DFT results

Q: What does GGA-PBE give for I6Na3Sc in Fm-3m, cubic (at 1.5 GPa)?
A: The computed direct gap Eg,dir is 2.141 eV.

Q: What does HSE06@PBE give for Ba2S3Zn in Pnma, orthorhombic (ε_biax = -0.5% in the (001) plane)?
A: The computed direct gap Eg,dir is 3.003 eV.
In the lab, unstrained Ba2S3Zn (Pnma) shows a band gap of 3.18 eV (powder, optical absorption spectrum).

Task: estimate the r²SCAN result for Cs2BaSnBr2Cl4 in I4/mmm (on the lattice of Cs2PbSnBr2Cl4).
Answer: computed direct gap Eg,dir 3.431 eV

Q: What does GGA-PBEsol give for LuO3Y in P-3m1, trigonal (ε_biax = +0.5% in the (0001) plane)?
A: The computed direct gap Eg,dir is 4.350 eV.

Q: What does MS2 give for CGe2OS in Cc, monoclinic ((001) plane strained biaxially by +1.5%, remaining dimensions unchanged)?
A: The computed direct gap Eg,dir is 1.825 eV.

Q: What does HSE06@PBE give for NaO8Ta3 in Pmmn, orthorhombic?
A: The computed direct gap Eg,dir is 5.072 eV.

Q: What does GGA-PBEsol give for NbO4Y in P21, monoclinic?
A: The computed direct gap Eg,dir is 3.043 eV.
As measured, NbO4Y (monoclinic fergusonite, C2/c) has a band gap of 4.56 eV (powder, 300 K, diffuse reflectance).

Task: estimate the r2SCAN+rVV10 result for Sb2SeTe in P3m1, trigonal.
Answer: computed direct gap Eg,dir 0.180 eV